Computed values

[Tersoff (force field)] wurtzite ZnO in P63mc, hexagonal, -2.25% biaxial strain parallel to (10-10): volume per atom = 11.6 A^3/atom; vs measured: unstrained ZnO (P63mc): volume = 11.90 Å³/atom (298 K, diffraction)
[hybrid DFT (HSE06)] Zn2Hg2Se3Te in P3m1, trigonal: calculated VBM–CBM gap = 0.59 eV